Computed values

HSE06 predicts that ordered Cs₂NaP₀.₅As₀.₅ (space group P6̄m2) has a calculated smallest direct gap of 0.966 eV. HSE06 predicts that 2H-cuprous aluminate (space group P6₃/mmc) (+2% (112̄0) biaxial strain, out-of-plane dimension fixed) has a calculated smallest direct gap of 3.965 eV. HSE06 predicts that half-Heusler YPdSb (space group F4̄3m) (-3.6% (001) biaxial strain, out-of-plane dimension fixed) has a calculated smallest direct gap of 1.417 eV. HSE06 gives Au₂MgSiO₄ (space group C2/m) a calculated smallest direct gap of 1.615 eV. GW (G₀W₀@r2SCAN) predicts that H₂GaCl₅ (space group P1) has a calculated smallest direct gap of 7.910 eV. sX-LDA gives SnPbSi₂O₈ (space group Cmmm) (at the lattice parameters of SnGeSi₂O₈) a calculated smallest direct gap of 4.054 eV. HSE06 gives Cd2SeTe (space group P3m1) a calculated smallest direct gap of 1.059 eV. HSE06 gives KSnH (space group Ama2) (-1% biaxial strain in the (001) plane) a calculated smallest direct gap of 0.921 eV, an energy relative to the unstrained cell of 0.632 meV/atom and a mean in-plane stress, positive in tension of -0.383 GPa. r2SCAN+D4 gives Na₃AsS₄ (sodium thioarsenate) (space group Pmn2₁) (at the lattice parameters of Ag₃AsS₄) a calculated smallest direct gap of 2.155 eV. r2SCAN predicts that NaSrSCl (space group R3m) has a calculated smallest direct gap of 3.879 eV. HSE06 predicts that Sn2HfGeN4 (space group Cm) (+3% uniaxial strain along [010]) has a calculated smallest direct gap of 2.321 eV. r2SCANh gives delafossite CuGaO2 (space group R-3m) (at 2.5 GPa) a calculated smallest direct gap of 3.377 eV. Experimentally, CuGaO2 (Pna21) at ambient pressure has a band gap of 1.47 eV (powder, diffuse reflectance absorption edge).